Lattice constant a, by material and method

LaPd2Sb2 (P4/nmm): calculated: PBE 4.693 Å; PBEsol 4.627 Å; r2SCAN 4.696 Å | lab: 4.568 Å (CaBe2Ge2 type, polycrystal, x-ray diffraction)
tetragonal VIr: calculated: PBEsol 2.72 Å; r2SCAN 2.74 Å | lab: 2.77 Å (diffraction)
MnWN2 (P63/mmc): calculated: PBEsol 2.83 Å | lab: 2.922 Å (β, X-ray powder diffraction)
ZrVF6 (Fm-3m): calculated: PBE 8.192 Å; r2SCAN 8.147 Å | lab: 8.121 Å (diffraction)